When perovskite KZnF3 [Pm-3m] (+1.2% (110) biaxial strain) is calculated with DFT (PBEsol), the static εr is 10. As measured, unstrained KZnF3 (Pm-3m) has a static permittivity of 8.6 (single crystal, infrared reflectivity at room temperature).
We ran DFT (PBEsol) on Al2CuAgO4 [P-6m2] and found that its static εr is 10.
We ran DFT (PBEsol) on LiAlS2 [R3m] and found that its static εr is 10.
When RbLiHfF6 [P312] is calculated with DFT (PBEsol), the static εr is 6.
When Na4UO5 [I4/m] (under uniaxial strain of +2.25% in the [001] direction) is calculated with DFT (PBEsol), the static εr is 12.
When GaAl3P4 [Pmm2] (-1.5% biaxial strain in the (100) plane) is calculated with GAM, the static εr is 10.
When KZnN3O6 [R3] is calculated with DFT (PBEsol), the static εr is 8.
We ran DFT (PBEsol) on Ca2UAs2O10 [C2/m] and found that its static εr is 17.
We ran r2SCAN+D3(BJ) on C6H4IN3 [Fdd2] and found that its static εr is 5.
When Ba2Si3O8 [P2_1] (-1.5% (001) biaxial strain) is calculated with r2SCAN meta-GGA, the static εr is 8. Experimentally, unstrained Ba2Si3O8 (P21/c) has a static permittivity of 8.2 (polycrystal, 98.6% dense, Hakki-Coleman resonator).
We ran DFT (PBEsol) on BeMg3S4 [P-43m] and found that its static εr is 7.
When Ba2GaTaO6 [Fm-3m] is calculated with DFT (PBEsol), the static εr is 27.
When CsTaCl6 [F-43m] is calculated with DFT (PBEsol), the static εr is 5.
We ran DFT (PBEsol) on Li6UO6 [R-3m] (+3% strain along [1-100], no Poisson relaxation) and found that its static εr is 7.
When CsNa2BiSe4 [I-42m] is calculated with DFT (PBEsol) (remark: doubtful), the static εr is 10.
We ran DFT (PBEsol) on BaSrAgAs [F-43m] (remark: doubtful) and found that its static εr is 56.
When ZnSiO3 [R32] (-1.5% (0001) biaxial strain, out-of-plane dimension fixed) is calculated with DFT (PBEsol), the static εr is 15.
When Ge2N2O [Cmc2_1] (+2% strain along [010], no Poisson relaxation) is calculated with DFT (PBEsol), the static εr is 8.
We ran DFT (PBEsol) on Hf2ZrTiO8 [P-42m] (-0.5% biaxial strain in the (001) plane) and found that its static εr is 31.
When NaBeAs [P6_3/mmc] (+2% (10-10) biaxial strain) is calculated with r2SCAN meta-GGA, the static εr is 11.
We ran DFT (PBEsol) on Cd3Be2S5 [Imm2] and found that its static εr is 9.
We ran DFT (PBEsol) on Y2ScAlO6 [R-3] (+1.6% uniaxial strain along [0001], other dimensions held) and found that its static εr is 24.
When 4H-GeC [P6_3mc] (under uniaxial strain of -3% in the [0001] direction) is calculated with r2SCAN+D3(BJ)-ATM, the static εr is 10.
We ran DFT (PBEsol) on CaZn2O3 [P3m1] (remark: doubtful) and found that its static εr is 10.
We ran DFT (PBEsol) on RbSbF4 [C2] and found that its static εr is 7.
When La2WO6 [Pmn2_1] (-0.75% (001) biaxial strain) is calculated with r2SCAN meta-GGA, the static εr is 21.
When Na2SnMoN4 [I-4] is calculated with DFT (PBEsol), the static εr is 13.
When Cs2SiF6 [Fm-3m] is calculated with DFT (PBEsol), the static εr is 5.
We ran r2SCAN meta-GGA on Ti2N2S [Cmc2_1] (under uniaxial strain of +1% in the [001] direction) and found that its static εr is 14.
We ran DFT (PBEsol) on Mg2LuBiO6 [R3] and found that its static εr is 13.
We ran DFT (PBEsol) on CsBe2I5 [C2] and found that its static εr is 7.
We ran DFT-LDA on Li2CN2 [I4/mmm] and found that its static εr is 5.